DFT (r2SCAN) predicts that Ba2In4Pd3Pt (P-4m2) has a ħω_p of 4.19 eV, an rms electron group velocity at EF of 5.55 ×10⁵ m/s, an interconnect figure of merit ρλ of 16.5 ×10⁻¹⁶ Ω m², a minimum plasma frequency of 2.89 eV, an ωp,max of 4.70 eV and a product of bulk resistivity and mean free path (ρ0λ) along the optimal axis of 12.7 ×10⁻¹⁶ Ω m².

DFT (r2SCAN) predicts that ScNi3Si2 (C2/m) has a ħω_p of 2.81 eV, an rms electron group velocity at EF of 2.85 ×10⁵ m/s, an interconnect figure of merit ρλ of 19.3 ×10⁻¹⁶ Ω m², a minimum plasma frequency of 2.36 eV, an ωp,max of 3.17 eV and a product of bulk resistivity and mean free path (ρ0λ) along the optimal axis of 14.9 ×10⁻¹⁶ Ω m².

DFT (r2SCAN) predicts that Nb4Sb2Si (I4/mcm) has a ħω_p of 3.09 eV, an rms electron group velocity at EF of 3.39 ×10⁵ m/s, an interconnect figure of merit ρλ of 19.1 ×10⁻¹⁶ Ω m², a minimum plasma frequency of 2.66 eV, an ωp,max of 3.82 eV and a product of bulk resistivity and mean free path (ρ0λ) along the optimal axis of 14.3 ×10⁻¹⁶ Ω m².

DFT (r2SCAN) predicts that Ru (Fm-3m) has a ħω_p of 10.80 eV, an rms electron group velocity at EF of 7.60 ×10⁵ m/s and an interconnect figure of merit ρλ of 3.49 ×10⁻¹⁶ Ω m². Experimentally, Ru (P63/mmc) has a product of resistivity and mean free path of 5.06 10⁻¹⁶ Ω m² (film, by Fuchs' model, Fuchs-Sondheimer fit of resistivity against thickness).

DFT (r2SCAN) gives C3LaMn2 (Cmcm) a ħω_p of 1.61 eV, an rms electron group velocity at EF of 2.37 ×10⁵ m/s, an interconnect figure of merit ρλ of 49.5 ×10⁻¹⁶ Ω m², a minimum plasma frequency of 0.79 eV, an ωp,max of 2.18 eV and a product of bulk resistivity and mean free path (ρ0λ) along the optimal axis of 27.4 ×10⁻¹⁶ Ω m².

DFT (r2SCAN) gives Ag2Ca4Sn (R-3m) a ħω_p of 3.19 eV, an rms electron group velocity at EF of 6.62 ×10⁵ m/s, an interconnect figure of merit ρλ of 33.0 ×10⁻¹⁶ Ω m², a minimum plasma frequency of 3.08 eV, an ωp,max of 3.40 eV and a product of bulk resistivity and mean free path (ρ0λ) along the optimal axis of 30.2 ×10⁻¹⁶ Ω m².

DFT (r2SCAN) gives orthorhombic trichromium dicarbide a ħω_p of 2.45 eV, an rms electron group velocity at EF of 2.08 ×10⁵ m/s, an interconnect figure of merit ρλ of 18.2 ×10⁻¹⁶ Ω m², a minimum plasma frequency of 1.25 eV, an ωp,max of 3.50 eV and a product of bulk resistivity and mean free path (ρ0λ) along the optimal axis of 9.23 ×10⁻¹⁶ Ω m².

r²SCAN+rVV10 gives Au2KSb2U (P-3m1) a ħω_p of 1.63 eV, an rms electron group velocity at EF of 3.76 ×10⁵ m/s, an interconnect figure of merit ρλ of 73.5 ×10⁻¹⁶ Ω m², a minimum plasma frequency of 0.24 eV, an ωp,max of 1.98 eV and a product of bulk resistivity and mean free path (ρ0λ) along the optimal axis of 49.6 ×10⁻¹⁶ Ω m².

DFT (r2SCAN) gives Sr2ZnPtO6 (P21/c) a ħω_p of 1.28 eV, an rms electron group velocity at EF of 1.46 ×10⁵ m/s, an interconnect figure of merit ρλ of 48.3 ×10⁻¹⁶ Ω m², a minimum plasma frequency of 1.20 eV, an ωp,max of 1.37 eV and a product of bulk resistivity and mean free path (ρ0λ) along the optimal axis of 43.0 ×10⁻¹⁶ Ω m².

DFT (r2SCAN) predicts that La5Sn (Cmmm) has a ħω_p of 3.43 eV, an rms electron group velocity at EF of 3.59 ×10⁵ m/s, an interconnect figure of merit ρλ of 15.8 ×10⁻¹⁶ Ω m², a minimum plasma frequency of 3.08 eV, an ωp,max of 3.69 eV and a product of bulk resistivity and mean free path (ρ0λ) along the optimal axis of 13.8 ×10⁻¹⁶ Ω m².

DFT (r2SCAN) predicts that AgGaLa (C2/m) has a ħω_p of 3.36 eV, an rms electron group velocity at EF of 4.35 ×10⁵ m/s, an interconnect figure of merit ρλ of 20.7 ×10⁻¹⁶ Ω m², a minimum plasma frequency of 2.68 eV, an ωp,max of 3.77 eV and a product of bulk resistivity and mean free path (ρ0λ) along the optimal axis of 16.3 ×10⁻¹⁶ Ω m².

DFT (r2SCAN) gives Hf2Ti3Zn3 (Pmmm) a ħω_p of 2.57 eV, an rms electron group velocity at EF of 2.70 ×10⁵ m/s, an interconnect figure of merit ρλ of 21.7 ×10⁻¹⁶ Ω m², a minimum plasma frequency of 1.78 eV, an ωp,max of 2.95 eV and a product of bulk resistivity and mean free path (ρ0λ) along the optimal axis of 17.6 ×10⁻¹⁶ Ω m².

DFT (r2SCAN) predicts that Fe2TiZr (P4/mmm) has a ħω_p of 5.60 eV, an rms electron group velocity at EF of 5.26 ×10⁵ m/s, an interconnect figure of merit ρλ of 8.87 ×10⁻¹⁶ Ω m², a minimum plasma frequency of 5.56 eV, an ωp,max of 5.62 eV and a product of bulk resistivity and mean free path (ρ0λ) along the optimal axis of 8.85 ×10⁻¹⁶ Ω m².

DFT (r2SCAN) predicts that GaNi2Zn2 (C2/m) has a ħω_p of 6.25 eV, an rms electron group velocity at EF of 8.04 ×10⁵ m/s, an interconnect figure of merit ρλ of 10.4 ×10⁻¹⁶ Ω m², a minimum plasma frequency of 4.59 eV, an ωp,max of 7.42 eV and a product of bulk resistivity and mean free path (ρ0λ) along the optimal axis of 7.55 ×10⁻¹⁶ Ω m².

DFT (r2SCAN) predicts that AgAs2Pd5 (Immm) has a ħω_p of 4.10 eV, an rms electron group velocity at EF of 4.99 ×10⁵ m/s, an interconnect figure of merit ρλ of 15.6 ×10⁻¹⁶ Ω m², a minimum plasma frequency of 3.61 eV, an ωp,max of 4.57 eV and a product of bulk resistivity and mean free path (ρ0λ) along the optimal axis of 12.8 ×10⁻¹⁶ Ω m².

DFT (r2SCAN) predicts that Pd4Sn12Sr (Im-3) has a ħω_p of 3.17 eV, an rms electron group velocity at EF of 4.64 ×10⁵ m/s and an interconnect figure of merit ρλ of 25.1 ×10⁻¹⁶ Ω m².

DFT (r2SCAN) predicts that CFeTi (P-62m) has a ħω_p of 2.72 eV, an rms electron group velocity at EF of 2.41 ×10⁵ m/s, an interconnect figure of merit ρλ of 18.1 ×10⁻¹⁶ Ω m², a minimum plasma frequency of 1.35 eV, an ωp,max of 4.30 eV and a product of bulk resistivity and mean free path (ρ0λ) along the optimal axis of 7.76 ×10⁻¹⁶ Ω m².

DFT (r2SCAN) gives AlBa2Ga3 (Fmmm) a ħω_p of 2.61 eV, an rms electron group velocity at EF of 3.53 ×10⁵ m/s, an interconnect figure of merit ρλ of 28.5 ×10⁻¹⁶ Ω m², a minimum plasma frequency of 1.52 eV, an ωp,max of 3.07 eV and a product of bulk resistivity and mean free path (ρ0λ) along the optimal axis of 21.2 ×10⁻¹⁶ Ω m².

DFT (r2SCAN) predicts that BaAu2SnGe (P4/nmm) has a ħω_p of 4.42 eV, an rms electron group velocity at EF of 6.46 ×10⁵ m/s, an interconnect figure of merit ρλ of 17.5 ×10⁻¹⁶ Ω m², a minimum plasma frequency of 2.69 eV, an ωp,max of 5.07 eV and a product of bulk resistivity and mean free path (ρ0λ) along the optimal axis of 13.2 ×10⁻¹⁶ Ω m².

r²SCAN+U gives AlNi2O4 (Imma) a ħω_p of 1.41 eV, an rms electron group velocity at EF of 2.05 ×10⁵ m/s, an interconnect figure of merit ρλ of 54.5 ×10⁻¹⁶ Ω m², a minimum plasma frequency of 0.98 eV, an ωp,max of 1.88 eV and a product of bulk resistivity and mean free path (ρ0λ) along the optimal axis of 36.0 ×10⁻¹⁶ Ω m².

DFT (r2SCAN) predicts that Au3GeLa2 (Pmm2) has a ħω_p of 3.57 eV, an rms electron group velocity at EF of 4.70 ×10⁵ m/s, an interconnect figure of merit ρλ of 20.2 ×10⁻¹⁶ Ω m², a minimum plasma frequency of 2.90 eV, an ωp,max of 4.39 eV and a product of bulk resistivity and mean free path (ρ0λ) along the optimal axis of 13.5 ×10⁻¹⁶ Ω m².

r²SCAN+rVV10 gives AsTe (P-3m1) a ħω_p of 0.90 eV, an rms electron group velocity at EF of 4.31 ×10⁵ m/s, an interconnect figure of merit ρλ of 282 ×10⁻¹⁶ Ω m², a minimum plasma frequency of 0.58 eV, an ωp,max of 1.02 eV and a product of bulk resistivity and mean free path (ρ0λ) along the optimal axis of 224 ×10⁻¹⁶ Ω m².

DFT (r2SCAN) gives Cu2GaNiY (Imm2) a ħω_p of 5.49 eV, an rms electron group velocity at EF of 5.74 ×10⁵ m/s, an interconnect figure of merit ρλ of 10.0 ×10⁻¹⁶ Ω m², a minimum plasma frequency of 3.83 eV, an ωp,max of 6.23 eV and a product of bulk resistivity and mean free path (ρ0λ) along the optimal axis of 7.69 ×10⁻¹⁶ Ω m².

DFT (r2SCAN) predicts that BBiTi3 (Cmcm) has a ħω_p of 3.31 eV, an rms electron group velocity at EF of 3.19 ×10⁵ m/s, an interconnect figure of merit ρλ of 15.3 ×10⁻¹⁶ Ω m², a minimum plasma frequency of 2.83 eV, an ωp,max of 3.94 eV and a product of bulk resistivity and mean free path (ρ0λ) along the optimal axis of 11.0 ×10⁻¹⁶ Ω m².

r²SCAN+rVV10 gives Bi2SbSr (P4/mmm) a ħω_p of 6.75 eV, an rms electron group velocity at EF of 10.9 ×10⁵ m/s, an interconnect figure of merit ρλ of 12.3 ×10⁻¹⁶ Ω m², a minimum plasma frequency of 6.59 eV, an ωp,max of 7.07 eV and a product of bulk resistivity and mean free path (ρ0λ) along the optimal axis of 11.2 ×10⁻¹⁶ Ω m².

DFT (r2SCAN) gives B4FeZr (Cmmm) a ħω_p of 1.91 eV, an rms electron group velocity at EF of 2.59 ×10⁵ m/s, an interconnect figure of merit ρλ of 37.1 ×10⁻¹⁶ Ω m², a minimum plasma frequency of 1.86 eV, an ωp,max of 1.99 eV and a product of bulk resistivity and mean free path (ρ0λ) along the optimal axis of 33.7 ×10⁻¹⁶ Ω m².

r²SCAN+U predicts that AgLa3Mn4O12 (P2) has a ħω_p of 3.01 eV, an rms electron group velocity at EF of 5.82 ×10⁵ m/s, an interconnect figure of merit ρλ of 32.3 ×10⁻¹⁶ Ω m², a minimum plasma frequency of 2.95 eV, an ωp,max of 3.05 eV and a product of bulk resistivity and mean free path (ρ0λ) along the optimal axis of 31.3 ×10⁻¹⁶ Ω m².

DFT (r2SCAN) gives LaMg3 (P6_3/mmc) a ħω_p of 2.45 eV, an rms electron group velocity at EF of 2.66 ×10⁵ m/s, an interconnect figure of merit ρλ of 23.2 ×10⁻¹⁶ Ω m², a minimum plasma frequency of 2.31 eV, an ωp,max of 2.72 eV and a product of bulk resistivity and mean free path (ρ0λ) along the optimal axis of 18.4 ×10⁻¹⁶ Ω m².

DFT (r2SCAN) predicts that InPdPtZn (F-43m) has a ħω_p of 7.94 eV, an rms electron group velocity at EF of 10.5 ×10⁵ m/s and an interconnect figure of merit ρλ of 8.36 ×10⁻¹⁶ Ω m².

DFT (r2SCAN) predicts that Ti5NiZn4 (P4/mmm) has a ħω_p of 4.21 eV, an rms electron group velocity at EF of 3.75 ×10⁵ m/s, an interconnect figure of merit ρλ of 11.5 ×10⁻¹⁶ Ω m², a minimum plasma frequency of 3.09 eV, an ωp,max of 4.67 eV and a product of bulk resistivity and mean free path (ρ0λ) along the optimal axis of 9.32 ×10⁻¹⁶ Ω m².

DFT (r2SCAN) gives Ga4Sc3Ti (Pmma) a ħω_p of 2.71 eV, an rms electron group velocity at EF of 3.61 ×10⁵ m/s, an interconnect figure of merit ρλ of 30.2 ×10⁻¹⁶ Ω m², a minimum plasma frequency of 2.39 eV, an ωp,max of 3.04 eV and a product of bulk resistivity and mean free path (ρ0λ) along the optimal axis of 25.6 ×10⁻¹⁶ Ω m².

DFT (r2SCAN) predicts that AlAsNiPd4 (P4/mmm) has a ħω_p of 3.10 eV, an rms electron group velocity at EF of 5.70 ×10⁵ m/s, an interconnect figure of merit ρλ of 31.9 ×10⁻¹⁶ Ω m², a minimum plasma frequency of 2.90 eV, an ωp,max of 3.45 eV and a product of bulk resistivity and mean free path (ρ0λ) along the optimal axis of 27.2 ×10⁻¹⁶ Ω m².